Computed values

r2SCAN meta-GGA gives triclinic ordered CuAs1.5P0.5 (P-1, triclinic) (remark: without LO-TO splitting) a top zone-centre optical mode of 448 cm-1. r2SCAN+rVV10 gives tetragonal YBi2O4I (P4/mmm, tetragonal) (remark: without LO-TO splitting) a top zone-centre optical mode of 538 cm-1. r2SCAN meta-GGA predicts that hexagonal ScAlCO (P63mc, hexagonal) (remark: without LO-TO splitting) has a top zone-centre optical mode of 827 cm-1. r2SCAN meta-GGA predicts that cubic lead chloride (Fm-3m, cubic) (remark: without LO-TO splitting) has a top zone-centre optical mode of 178 cm-1. r2SCAN meta-GGA gives orthorhombic AgTaWO6 (Imm2, orthorhombic) (remark: without LO-TO splitting) a top zone-centre optical mode of 976 cm-1. r2SCAN meta-GGA predicts that monoclinic RbScAs2O7 (P21/c, monoclinic) (remark: without LO-TO splitting) has a top zone-centre optical mode of 997 cm-1. r2SCAN+rVV10 gives orthorhombic Li2Si7O15 (Aem2, orthorhombic) (remark: without LO-TO splitting) a top zone-centre optical mode of 1241 cm-1. r2SCAN meta-GGA gives CaGe2O5 (Pbam) (remark: without LO-TO splitting) a top zone-centre optical mode of 793 cm-1. r2SCAN meta-GGA gives elpasolite Rb2NaLuF6 (remark: without LO-TO splitting) a top zone-centre optical mode of 512 cm-1. r2SCAN+rVV10 predicts that monoclinic lithium superoxide (C2/m, monoclinic) (remark: without LO-TO splitting) has a top zone-centre optical mode of 1173 cm-1. r2SCAN+rVV10 gives trigonal CaMg2Bi2 (P-3m1, trigonal) (remark: without LO-TO splitting) a top zone-centre optical mode of 242 cm-1. r2SCAN+rVV10 predicts that orthorhombic NaAlSiSe4 (I222, orthorhombic) (remark: without LO-TO splitting) has a top zone-centre optical mode of 465 cm-1. r2SCAN meta-GGA predicts that tetragonal Cs2ZrSeCl4 (P4/mmm, tetragonal) (remark: without LO-TO splitting) has a top zone-centre optical mode of 282 cm-1. r2SCAN meta-GGA predicts that RbNa(BF4)2 (P-3) (remark: without LO-TO splitting) has a top zone-centre optical mode of 1114 cm-1. r2SCAN meta-GGA predicts that tetragonal CsGa2F7 (P4/mmm, tetragonal) (remark: without LO-TO splitting) has a top zone-centre optical mode of 627 cm-1. Measurements on K2TiF6 (P-3m1) find a highest zone-centre phonon of 614 cm⁻¹ (trigonal, powder, Raman and INS). r2SCAN meta-GGA predicts that trigonal potassium hexafluorotitanate (P-3m1, trigonal) (remark: without LO-TO splitting) has a top zone-centre optical mode of 605 cm-1. r2SCAN meta-GGA predicts that BaAl2O4 (I-4) (remark: without LO-TO splitting) has a top zone-centre optical mode of 872 cm-1. r2SCAN+rVV10 predicts that monoclinic Re2Sb4O13 (P21/c, monoclinic) (remark: without LO-TO splitting) has a top zone-centre optical mode of 993 cm-1. r2SCAN meta-GGA predicts that monoclinic NaSbTe2 (C2/c, monoclinic) (remark: without LO-TO splitting) has a top zone-centre optical mode of 157 cm-1. Measurements on WSeS (Janus 2H-type monolayer, P3m1) find a highest zone-centre phonon of 420 cm⁻¹ (monolayer, 298 K, Raman). r2SCAN meta-GGA predicts that 2H-tungsten sulfoselenide (remark: without LO-TO splitting) has a top zone-centre optical mode of 419 cm-1. r2SCAN meta-GGA gives orthorhombic sodium tetrafluoroaluminate (Cmcm, orthorhombic) (remark: without LO-TO splitting) a top zone-centre optical mode of 689 cm-1. r2SCAN meta-GGA gives orthorhombic silver tricyanomethanide (Fdd2, orthorhombic) (remark: without LO-TO splitting) a top zone-centre optical mode of 2303 cm-1. r2SCAN meta-GGA predicts that rhombohedral K2Ca(TeO3)2 (R-3m, rhombohedral) (remark: without LO-TO splitting) has a top zone-centre optical mode of 774 cm-1. HSE06 hybrid DFT gives tetragonal Na2CuBN2 (I4/mmm, tetragonal) (remark: without LO-TO splitting) a top zone-centre optical mode of 1741 cm-1. r2SCAN meta-GGA predicts that Hf3SiO8 (Cm) (remark: without LO-TO splitting) has a top zone-centre optical mode of 864 cm-1. r2SCAN meta-GGA gives monoclinic AcBiSb2O8 (C2, monoclinic) (remark: without LO-TO splitting) a top zone-centre optical mode of 691 cm-1. r2SCAN+rVV10 predicts that rhombohedral ordered Hg0.5Cd0.5S (R-3m, rhombohedral) (remark: without LO-TO splitting) has a top zone-centre optical mode of 389 cm-1. r2SCAN+rVV10 gives orthorhombic Li2Si6O13 (Aem2, orthorhombic) (remark: without LO-TO splitting) a top zone-centre optical mode of 1240 cm-1. HSE06 hybrid DFT gives triclinic NaHTeO3 (P-1, triclinic) (remark: without LO-TO splitting) a top zone-centre optical mode of 2977 cm-1. r2SCAN+rVV10 predicts that triclinic LiSb5S8 (P-1, triclinic) (remark: without LO-TO splitting) has a top zone-centre optical mode of 401 cm-1. r2SCAN meta-GGA gives tetragonal ordered Mg0.25Hg0.5Zn0.25S (I-42m, tetragonal) (remark: without LO-TO splitting) a top zone-centre optical mode of 335 cm-1. r2SCAN meta-GGA predicts that tetragonal Na2ZnGeS4 (I-4, tetragonal) (remark: without LO-TO splitting) has a top zone-centre optical mode of 393 cm-1.